{"compound": "β-MoNi4", "method": "LDA", "atomic volume [Å³ per atom]": 10.9, "observed": "volume 11.66 Å³/atom (diffraction)"}
{"compound": "PdCuZn2", "space_group": "P4/mmm", "method": "PBEsol", "ΔH_f [eV per atom]": -0.33}
{"compound": "HfN4V2W", "space_group": "Pmm2", "system": "on the lattice of HfNb2WN4", "method": "PBEsol+DMFT", "theoretical band gap [eV]": 0.00}
{"compound": "BInN2", "space_group": "P-4m2", "system": "at 4.5 GPa", "method": "r2SCAN", "atomic volume [Å³ per atom]": 9.8}
{"compound": "AlInLi2Te4", "space_group": "I-4", "method": "HSE12", "atomic volume [Å³ per atom]": 31.4}
{"compound": "fcc Al", "system": "-3.6% uniaxial strain along [111]", "method": "PBEsol+D3", "D(E) averaged from about 0.2 eV below to about 0.2 eV above E_F [states/eV per atom]": 0.371, "mean Fermi velocity ⟨v_F⟩ [10⁵ m/s]": 14.86, "isotropically averaged Drude plasma energy [eV]": 12.43, "intraband plasma energy for polarisation parallel to the basal plane [eV]": 12.63, "free-carrier plasma energy in the c direction [eV]": 12.01, "orientation-averaged ρλ product [10⁻¹⁶ Ω m²]": 5.059, "observed": "unstrained Al (Fm-3m): plasma energy 14.8 eV, plasma energy 15.2 eV (from fit of measured dielectric function to free-electron model, optical), product of resistivity and mean free path 7.6 10⁻¹⁶ Ω m² (single crystal, by Fuchs' model, residual resistivity against thickness)"}
{"compound": "AsBrSr2", "space_group": "R-3m", "method": "WC", "ΔH_f [eV per atom]": -1.80}
{"compound": "CaGeIr2Si", "space_group": "I4mm", "method": "r2SCAN", "remark": "without LO-TO splitting", "highest phonon wavenumber at q = 0 (without LO–TO splitting) [cm-1]": 407}
{"compound": "Ag2BiGaS4", "space_group": "I-4", "method": "r2SCAN", "crystallographic density D_x [g/cm^3]": 5.225, "mean distance to the closest neighbouring atom [Å]": 2.411, "a-axis lattice constant [Å]": 5.851, "c-axis length [Å]": 11.56, "average distance from the S site to its 4 nearest neighbors [Å]": 2.532}
{"compound": "LaPt3", "space_group": "Pm-3m", "system": "on the lattice of LaSn3", "method": "HISS", "theoretical band gap [eV]": 0.00}
{"compound": "AlO4W", "space_group": "Cmmm", "system": "+2% biaxial strain in the (001) plane, other dimensions held", "method": "r2SCAN", "mean distance to the closest neighbouring atom [Å]": 1.930, "shortest Al nearest-neighbour distance [Å]": 1.917, "longest Al bond length in the first coordination shell [Å]": 1.947}
{"compound": "L10 CoPt", "space_group": "P4/mmm", "system": "+2.4% uniaxial strain along [110]", "method": "MACE-MPA-0 (machine-learned potential)", "atomic volume [Å³ per atom]": 13.6, "observed": "unstrained CoPt (P4/mmm): volume 13.34 Å³/atom (diffraction)"}
{"compound": "Ba3O5Zn2", "space_group": "Immm", "method": "HISS", "remark": "doubtful", "hole effective mass m_h* harmonically averaged over directions [m0]": 1.634}
{"compound": "BC3Zr3", "space_group": "P4/mmm", "method": "PBEsol", "room-temperature resistivity [μΩ cm]": 28.6}
{"compound": "Cs2Li2O4Th", "space_group": "C2/m", "method": "HSE06", "remark": "without LO-TO splitting", "highest phonon wavenumber at q = 0 (without LO–TO splitting) [cm-1]": 567}
{"compound": "FeIr3", "space_group": "R-3m", "method": "vdW-DF-cx", "D(E) averaged from about 0.4 eV below to about 0.4 eV above E_F [states/eV per atom]": 1.236, "spin polarisation near the Fermi level [%]": 21.59, "maximum atom-resolved spin moment [μ_B]": 2.743}